| Formula | Space group | Case | Theory | Remark | Top optical phonon [cm⁻¹] | experimental value |
|---|---|---|---|---|---|---|
| delafossite AgAlO2 | R-3m | biaxial ε∥ = +2.4%, (10-10) plane | r2SCAN meta-GGA | without LO-TO splitting | 668 | unstrained AgAlO2 (3-layer polytype, R-3m): highest zone-centre phonon = 711 cm⁻¹ (powder, Raman) |
| Ba2SbZnN | P4/mmm | - | r2SCAN meta-GGA | without LO-TO splitting | 284 | - |
| Sc2CuAuC | P4/mmm | at 4 GPa | HSE03 | without LO-TO splitting | 714 | - |
| LiScSn2O6 | R3 | -1.2% uniaxial strain parallel to [0001] | PET-OMat-S (machine-learned potential) | without LO-TO splitting | 651 | - |
| In3Al2SbTe6 | C2/m | - | PET-MAD-S 1.6 (machine-learned potential) | without LO-TO splitting | 231 | - |
| VCo | Pm-3m | - | DFT-LDA | without LO-TO splitting | 194 | - |
| FeBi2 | I4/mcm | - | DFT (PBEsol) | without LO-TO splitting | 127 | - |
| CsRhSe2 | R-3m | - | PET-OMat-S (machine-learned potential) | without LO-TO splitting | 224 | - |
| V2Co3Ni | Cmmm | under an applied pressure of 5 GPa | r2SCAN meta-GGA | without LO-TO splitting | 323 | - |
| Au2In3Sb | R3m | - | DFT (PBEsol) | without LO-TO splitting | 130 | - |
| GaSbTe3 | P2_1/m | - | MACE-MPA-0 (machine-learned potential) | without LO-TO splitting | 177 | - |
| TaVCo2Sb2 | P-4m2 | - | MACE-MPA-0 (machine-learned potential) | without LO-TO splitting | 227 | - |
| W2TiSi2C5 | R3m | +3% uniaxial strain parallel to [0001] | PET-MAD-S 1.6 (machine-learned potential) | without LO-TO splitting | 758 | - |
| Ba2PdGa | R3m | - | DFT (PBEsol) | without LO-TO splitting | 171 | - |
| Sn5Si2C | P3m1 | - | HSE06 hybrid DFT | without LO-TO splitting | 704 | - |
| KHBr2 | R-3m | -3.6% uniaxial strain along [1-100] | r2SCAN meta-GGA | doubtful: the cell may not be fully relaxed; without LO-TO splitting | 818 | - |
| γ-InSe | R3m | +1.5% shear strain between [1-100] and [0001] | HSE06+D3 | without LO-TO splitting | 231 | unstrained InSe (γ (3R), R3m): highest zone-centre phonon = 225 cm⁻¹ (single crystal, A1 nonpolar mode, Raman scattering) |
| HfVAl2 | I4/mmm | - | PET-MAD-S 1.6 (machine-learned potential) | without LO-TO splitting | 312 | - |
| Sn4PbSe5 | I4/m | under an applied pressure of 4 GPa | MACE-MPA-0 (machine-learned potential) | without LO-TO splitting | 146 | - |
| AuZn | P-6m2 | at the lattice parameters of AuAl | PET-OMAD-S (machine-learned potential) | without LO-TO splitting | 158 | - |
| Li2Tl2STe3 | C2 | biaxial ε∥ = +1%, (001) plane | rev-vdW-DF2 | without LO-TO splitting | 381 | - |
| NiCuAl2 | R3m | - | DFT (PBEsol) | without LO-TO splitting | 345 | - |
| Ag3TaSe2Te2 | Cmm2 | - | PET-OMAD-S (machine-learned potential) | without LO-TO splitting | 251 | - |
| Hg2MgTe3 | Imm2 | - | PET-OMAD-S (machine-learned potential) | without LO-TO splitting | 238 | - |
| K2Li4PSb | Pmm2 | - | PET-MAD-S 1.6 (machine-learned potential) | without LO-TO splitting | 446 | - |
| Sr2O5I | C2 | - | DFT (PBEsol) | without LO-TO splitting | 649 | - |
| CaZrO3 | Pm-3m | at the lattice parameters of CaGeO3 | r2SCAN meta-GGA | without LO-TO splitting | 1061 | - |
| Ti3Pt | Pm-3n | +1% biaxial strain in the (111) plane | PET-OMAD-S (machine-learned potential) | without LO-TO splitting | 308 | - |
| Mg3ZnSn2O8 | R-3m | - | rigid-ion Morse (force field) | without LO-TO splitting | 833 | - |
| AgBS2 | C2/c | biaxial ε∥ = -1%, (001) plane | rVV10 | without LO-TO splitting | 774 | - |
| ScPtGa | P-6m2 | - | HSEsol+SOC | without LO-TO splitting | 248 | - |
| LaLuS2 | P4/mmm | - | HISS | without LO-TO splitting | 327 | - |